Calculated properties

Within PET-OMat-S (machine-learned potential), the (1 1 0) surface plane of Sc4AgCu (P4/mmm, tetragonal) (6.9 Å thick film) is found to have a surface energy of 1.0 J/m².
Within r²SCAN+rVV10, K2B2S7 (P-1, triclinic) is found to have a calculated widest gap near the Fermi level of 2.873 eV and a calculated gap between filled and empty levels of 2.873 eV.
Bi substituting for Sb in In4GaP3Sb2 (F222) (1 in 6) was studied in HSE06 (remark: doubtful: it includes the strain energy of another functional's geometry), where its substitution energy equals 0.5 eV.
Within HISS, the (1 1 0) surface plane of NiCuAl2 (Fm-3m, cubic) (6.2 Å thick film) (remark: doubtful: it includes the strain energy of another functional's geometry) is found to have a surface energy of 1.5 J/m².
Within PET-OMat-S (machine-learned potential), the (11-20) surface plane of AlB2-type TaB2 (P6/mmm, hexagonal) (7.7 Å thick film) is found to have a surface energy of 2.5 J/m².
Within HSE06, a Sn dopant on a Ta site (site 2 of 3) in Ta5Rh (P4/mmm, tetragonal) (substituted fraction x = 1/20) is found to have a substitution energy of -0.3 eV.
Within HSE06, the (0 1 0) surface plane of CdHg2S2Se (Cmc2_1, orthorhombic) (3.6 Å thick film) is found to have a mean distance to the nearest neighbour of 2.485 Å, a distance between the film's outermost nuclei of 2.061 Å and a shortest distance between two atoms of 2.460 Å.
HfZr3Pd4Cu4In4 (P-43m) was studied in r2SCAN, where its density of states within about 0.4 eV of the Fermi level equals 0.400 states/eV per atom and its energy of mixing from ZrPdCuIn and HfPdCuIn in the F-43m structure equals -0.613 meV/atom.
monoclinic WP2 was studied in r²SCAN-L, where its calculated band gap equals 0.0 eV. Measurements on WP2 (Cmc21) find a band gap of 0 eV (a metal, no gap).
Ta5WRu4 (P4/mmm) was studied in r2SCAN, where its density of states within about 0.2 eV of the Fermi level equals 0.953 states/eV per atom.
Within SevenNet-l3i5 (machine-learned potential), neutral H in an interstitial position in SnSi13 (I-4m2, tetragonal) (28-atom cell, Sn-rich growth conditions) is found to have a defect formation energy of 1.0 eV.
A (11-20) film of MgSc2Au4In (about 12 Å thick ({110} on the underlying cubic axes), with Ga for the outermost In) was studied in optPBE-vdW, where its density of states within about 0.2 eV of the Fermi level equals 0.554 states/eV per atom.
Within PBEsol, a neutral Ag-on-Sc antisite (next to 7 Ag, 1 Ir and 6 Sc) in Sc6IrAg5 (Immm) (24-atom cell) is found to have a density of states within about 0.4 eV of the Fermi level of 0.735 states/eV per atom.
V3Mo3B4 (C2, monoclinic) was studied in HSE03, where its density of states within about 0.4 eV of the Fermi level equals 0.352 states/eV per atom.
Sc4AsTe3Se (Cm, monoclinic) was studied in HSE06, where its density of states within about 0.4 eV of the Fermi level equals 0.310 states/eV per atom and its energy of mixing from Sc4AsSe4 and Sc4AsTe4 in the I4/m structure equals 20.00 meV/atom.
CaRu4Ge6 (I-42m, tetragonal) was studied in PBEsol, where its energy of formation equals -0.4 eV per atom.